indium monophosphide
functional: PET-OMat-S (machine-learned potential)
volume: 26.5 Å³ per atom
observed: volume 25.03 Å³/atom (diffraction)